HISS gives B2 CoGa (under an applied pressure of 10 GPa) a theoretical band gap of 0.00 eV. PET-OMAD-S (machine-learned potential) gives Sn4HgSe2Te3 [R3m] a single-crystal elastic constant C11 of 56.40 GPa, a single-crystal elastic constant C12 of 45.58 GPa, a single-crystal elastic constant C13 of 40.35 GPa, a single-crystal elastic constant C33 of 59.15 GPa and a single-crystal elastic constant C44 of -6.29 GPa. MS1 gives BaAgCrTe3 [P21/m] (no spin) a theoretical band gap of 0.00 eV. HSE12 gives Cd2Ga2Sn3 [P-1] a density of electronic states g(E) within roughly 0.4 eV on either side of the Fermi level of 0.358 states/eV per atom. SCAN predicts that GaB4AsSb4 [Cm] (remark: doubtful: the gap is so narrow that the bands may be crossed or inverted) has a theoretical band gap of 0.10 eV. MACE-MPA-0+D3(BJ) (machine-learned potential) predicts that ordered Mg0.5Hg0.5Se [C2/c] has a formation energy per atom of -0.70 eV atom⁻¹. DFT-r2SCAN gives SnSiGeO6 [P1] (under biaxial strain of +0.8% in the (010) plane) a strain energy per atom of 0.155 meV/atom and a mean in-plane stress (negative in compression) of 0.432 GPa. DFT-r2SCAN gives Y4Sb3S [Pmm2] a first-shell Y bond distance (max.) of 3.133 angstrom. DFT-r2SCAN predicts that MnNi2In3 [P4/mmm] (under an applied pressure of 4.5 GPa) has a volume of 15.5 A^3/atom. DFT-HSE06 gives γ-MgH2 [Pbcn] (+1.6% uniaxial strain along [010], other dimensions held) an average electron effective mass of 0.51 m_e. MS2 predicts that Sn3GeSi8 [Cm] (-2.25% strain applied along the [001] axis) has a density of electronic states g(E) within roughly 0.4 eV on either side of the Fermi level of 0.077 states/eV per atom. DFT-r2SCAN gives ordered Mo1.5W1.5Si [R32] a density of electronic states g(E) within roughly 0.2 eV on either side of the Fermi level of 0.432 states/eV per atom. DFT-r2SCAN gives InScZnO4 [R3m] (under biaxial strain of +2% in the (0001) plane) (remark: doubtful) a hole eff. mass (directional harmonic avg.) of 2.664 m_e. PBE0 gives ZnTl3AsSe4 [P1] a theoretical minimum direct band gap of 1.371 eV. DFT-r2SCAN gives Y2Pt2O5 [P4_2/m] (remark: without LO-TO splitting) a top zone-centre optical mode of 645 cm^-1. GW (G0W0 from PBE) gives ordered MoS0.5Se1.5 [P3m1] (under biaxial strain of +1.5% in the (0001) plane) a theoretical band gap of 0.90 eV. HISS gives orthorhombic FeSi2 a theoretical minimum direct band gap of 2.089 eV. Experimentally, it has a smallest direct gap of 0.85 eV (β, 298 K, optical measurements). PET-OMat-S (machine-learned potential) gives InBP2 [P3m1] a single-crystal elastic constant C44 of 50.85 GPa, a Poisson's ratio (Voigt–Reuss–Hill average) of 0.270, an empirically estimated Vickers hardness of 6.880 GPa, a polycrystalline longitudinal elastic wave velocity vl of 5.795 km/s, a transverse sound velocity vt of the polycrystalline aggregate of 3.255 km/s and an elastic Debye temperature θD of 410.7 K. DFT-HSE06 predicts that AgLi2LaBi2 [P-3m1] (same cell size and shape as NaLi2LaBi2) has a theoretical band gap of 0.39 eV. DFT-PBEsol gives MgLa2HfO6 [R3] (same cell size and shape as MgY2HfO6) a strong-absorption onset (α = 10 μm⁻¹) of 4.942 eV, an optical reflectance for 589 nm light of 15.29 %, an index of refraction n for 589 nm light of 2.284, an optical extinction coefficient at a wavelength of 589 nm of 0.000, an index of refraction n for 193 nm light of 2.440 and an optical extinction coefficient at a wavelength of 193 nm of 1.022. rVV10 gives Pb4H6Cl10Si4 [P-1] a volume of 25.2 A^3/atom. DFT-HSE06 predicts that In2B2NAs3 [Amm2] (remark: doubtful: it relaxed to a cell whose proportions differ from the given one's by over 8%) has a frequency of the lowest Γ-point optical mode (negative values denote imaginary frequencies) of -311.2 cm^-1. DFT-r2SCAN predicts that WMo2Te6 [C2/m] (remark: doubtful: it includes the strain energy of another functional's geometry) has a formation energy per atom of -0.12 eV atom⁻¹. DFT-PBEsol gives Ag4IrPtNi2Al8 [Fmm2] an optical reflectance for 589 nm light of 55.97 %, an index of refraction n for 589 nm light of 2.973, an optical extinction coefficient at a wavelength of 589 nm of 3.350, an index of refraction n for 193 nm light of 1.368 and an optical extinction coefficient at a wavelength of 193 nm of 1.886. DFT-r2SCAN gives TaMnNi5Rh [Pmmm] (+1.6% uniaxial strain along [010], other dimensions held) a density of electronic states g(E) within roughly 0.2 eV on either side of the Fermi level of 0.656 states/eV per atom, a degree of spin polarisation around EF of -38.80 %, a maximum atom-resolved spin moment of 3.851 μ_B, a strain energy per atom of 3.301 meV/atom and a uniaxial stress (+ tensile, − compressive) of 5.359 GPa. DFT-HSE06 predicts that Pb2ZrSnO6 [Pmm2] (+2% biaxial strain in the (001) plane, other dimensions held) has a theoretical minimum direct band gap of 3.869 eV, a hole eff. mass (directional harmonic avg.) of 1.037 m_e, a strain energy per atom of 12.12 meV/atom and a mean in-plane stress (negative in compression) of 6.548 GPa. DFT-r2SCAN predicts that L10 MnNi [P4/mmm] has a volume of 12.0 A^3/atom. Experiment gives it a volume of 11.89 Å³/atom (diffraction). DFT-PBEsol predicts that W2Mo2Ni [P1] (under biaxial strain of +0.75% in the (001) plane) (remark: doubtful: it relaxed to a cell whose proportions differ from the given one's by over 8%) has a theoretical band gap of 0.00 eV. mBJ gives CrSi2 [Fddd] (+3.38% shear strain between [010] and [100]) a median ħω of optical transitions of 2.467 eV. MACE-MPA-0 (machine-learned potential) gives Fe5Pt4Ni4 [I4/m] an isotropic shear modulus μ (Hill approximation) of 78.29 GPa, an aggregate Young's modulus Y (VRH) of 206.7 GPa, a single-crystal elastic constant C11 of 259.9 GPa, a single-crystal elastic constant C12 of 136.6 GPa, a single-crystal elastic constant C13 of 168.6 GPa and a single-crystal elastic constant C33 of 262.6 GPa. DFT-PBEsol predicts that LaBi [P4/mmm] (at 1.5 GPa) (remark: doubtful) has a Fermi-surface average of vF of 3.668 10⁵ m/s. DFT-HSE06 predicts that HfSc5Ru8In2 [P2/m] has a volume of 16.3 A^3/atom.